Within DFT (PBEsol), PtTa4C4Sn [P3m1] (at 3 GPa) is found to have a cell volume per atom of 15.3 Å³ per atom.
CaF2-type Ga2Pt was studied in PET-OMAD-S (machine-learned potential), where its cell volume per atom equals 17.3 Å³ per atom. As measured, it has a volume of 17.21 Å³/atom (diffraction).
Fe3GaN [Pm-3m] was studied in PET-OMat-S (machine-learned potential), where its cell volume per atom equals 10.3 Å³ per atom.
Within PET-OMAD-S+D3(BJ) (machine-learned potential), AuInCl4 [C2/m] is found to have a cell volume per atom of 23.7 Å³ per atom.
cubic CdSe4Y2 [Fd-3m] (at 1 GPa) was studied in PET-OMat-S (machine-learned potential), where its cell volume per atom equals 28.8 Å³ per atom.
Within PBE+D3(BJ), TaReS2Te2 [P3m1] is found to have a cell volume per atom of 20.9 Å³ per atom.
monoclinic Al2B3N4P [Cm] (at 4.5 GPa) was studied in DFT (LDA), where its cell volume per atom equals 10.1 Å³ per atom.
wurtzite cadmium sulphide (-0.75% biaxial strain in the (0001) plane) was studied in PET-OMat-S (machine-learned potential), where its cell volume per atom equals 26.0 Å³ per atom. In the lab, unstrained CdS (P63mc) shows a volume of 25.12 Å³/atom (diffraction).
monoclinic Ge6Si5Ta [C2] was studied in DFT (PBE), where its cell volume per atom equals 22.9 Å³ per atom.
GeSi2 [Imm2] (+1.6% biaxial strain in the (001) plane) was studied in PW91, where its cell volume per atom equals 21.9 Å³ per atom.
orthorhombic In4P4PbSi [Amm2] was studied in DFT (PBEsol), where its cell volume per atom equals 23.3 Å³ per atom.
wurtzite GeSi [P63mc] (-2.4% uniaxial strain along [0001]) was studied in GFN1-xTB (tight binding), where its cell volume per atom equals 22.9 Å³ per atom.
cubic HfO6PbSr2 [Fm-3m] (at 5 GPa) was studied in DFT (LDA), where its cell volume per atom equals 13.8 Å³ per atom.
rhombohedral O6TeTl6 [R-3] was studied in PET-OMat-S (machine-learned potential), where its cell volume per atom equals 23.7 Å³ per atom.
tetragonal ScPO4 (scandium phosphate) [I-4] was studied in DFT (PBE), where its cell volume per atom equals 22.0 Å³ per atom. Experiment gives ScPO4 (I41/amd) a volume of 10.50 Å³/atom (diffraction).
Within RPBE, cubic TiW [Pm-3m] (+1.2% uniaxial strain along [111]) is found to have a cell volume per atom of 16.4 Å³ per atom.